Calculated properties

formula & symmetry & case & functional & result & observed \\
\hline
VMo3Te2S6 & Pm & - & r²SCAN+D3(BJ) & unit cell dimension a 5.951 Å; b-axis lattice constant 3.220 Å; unit-cell edge length c 12.66 Å; ρ 5.478 g cm⁻³; average nearest-neighbor distance ⟨d$_{NN}$⟩ 2.436 Å; cell angle beta (conventional cell) 100.8 ° & - \\
Mg$_{3}$PdCu$_{8}$ & #115 & shear strain of +2.25% between the [100] and [001] directions & DFT-PBEsol & average nearest-neighbor distance ⟨d$_{NN}$⟩ 2.531 Å; minimum first-shell distance around Cu 2.404 Å; longest Cu bond length in the first coordination shell 2.901 Å & - \\
LaLuF$_{6}$ & #10 & - & PBE0 & theoretical minimum direct band gap 9.813 eV & - \\
Cd4Hg4Te7Se & P3m1 & - & DFT-PBEsol & theoretical band gap 0.00 eV & - \\
SrBaF$_{4}$ & #123 & - & PW91 & E$_{f}$ -3.92 eV/atom & - \\
Cs$_{2}$NaCl$_{3}$ & #164 & - & HSE06@PBE & theoretical minimum direct band gap 6.051 eV & - \\
Mo2V2S7Se & Pm & -1% uniaxial strain along [001] & r²SCAN+rVV10 & net magnetization 0.15 Bohr magnetons per atom & - \\
CoAg$_{2}$Cu & #25 & at 6 GPa & DFT-PBEsol & unit cell dimension a 2.631 Å; b-axis lattice constant 4.383 Å; unit-cell edge length c 4.659 Å; ρ 10.46 g cm⁻³; average nearest-neighbor distance ⟨d$_{NN}$⟩ 2.598 Å; minimum first-shell distance around Co 2.603 Å & - \\
GaAlNP & #25 & - & AM05 & E$_{f}$ -0.46 eV/atom & - \\
SrLaCuO4 & Cmmm & - & DFT (r2SCAN) & average volume per atom 13.2 Å3/atom & - \\
Zn$_{3}$Al$_{2}$Ge$_{3}$N$_{8}$ & #6 & uniaxial [100] strain of -1.6% & MACE-MPA-0 (machine-learned potential) & E(ε) − E(0) 1.843 meV atom⁻¹; applied uniaxial stress (σ > 0 for tension) -2.987 GPa & - \\
CuCr$_{4}$FeS$_{8}$ & #216 & - & DFT-PBE & unit cell dimension a 9.877 Å; ρ 4.025 g cm⁻³; average nearest-neighbor distance ⟨d$_{NN}$⟩ 2.304 Å & a = 9.907 Å (diffraction) \\